First-principles data

- HfSnO4 (#13): r²SCAN area-weighted mean surface energy from the Wulff construction 1.48 J m⁻², largest {hkl} Wulff area fraction 29 %, particle flatness (Wulff model) 1.06, degree of elongation of the equilibrium particle shape 1.09, sphericity Ψ of the equilibrium particle shape 0.935, ΔEf (5 nm particle) -2.662 eV atom⁻¹
- TaV5C3 (#12): r²SCAN theoretical density 7.52 g/cm^3, decomposition energy (negative if stable) 109 meV/atom, E_coh per atom 6.50 eV atom⁻¹, electronic DOS g(EF) 0.65 per eV per atom
- Ca5UN5 (#12): r2SCAN+rVV10 (remark: the magnetic order is undecided) maximum local moment m_max 0.05 Bohr magnetons, magnetisation μ0M 0.07 T
- In5P3Te3 (#8): HSE06 cell volume per atom 30.1 Å³ per atom
- NaCaFeReO6 (#4), neutral v(O), μ_O at the O-rich limit: r²SCAN E_f 4.00 eV
- Mg3BN3 (P63/mmc), La on Mg's site: a hydrogen-like model (on r2SCAN's band mass) (remark: a hydrogen-like estimate) HSE06 energy separation between the deepest defect level and the nearest band edge 0.07 eV, La donor level below the conduction band minimum (HSE06) 0.07 eV
- hexagonal MnPtGa (#194): r²SCAN maximum local moment m_max 4.03 Bohr magnetons, magnetisation μ0M 1.05 T, absolute value of the spin polarization at EF 2 % [measured: saturation moment per atom = 1.05 μB (Ni2In type, powder, magnetometry)]
- CuBC4N4 (#215): r2SCAN, of the electrons alone, at long wavelengths refractive index n 1.767, Δn 0.000
- TmBi2O4Br (P4/mmm): r²SCAN ΔHf -2.20 eV atom⁻¹
- Ag5Au3S4 (#1): r²SCAN cell volume per atom 22.6 Å³ per atom
- (110)-oriented MgTe surface (#216), against: CdTe: r2SCAN+rVV10 ionisation energy I at the semilocal level 6.14 eV, electron affinity (semilocal DFT) 3.10 eV
- AlRuO4 (#14): r²SCAN theoretical density 5.43 g/cm^3, decomposition energy (negative if stable) 7 meV/atom, E_coh per atom 5.53 eV atom⁻¹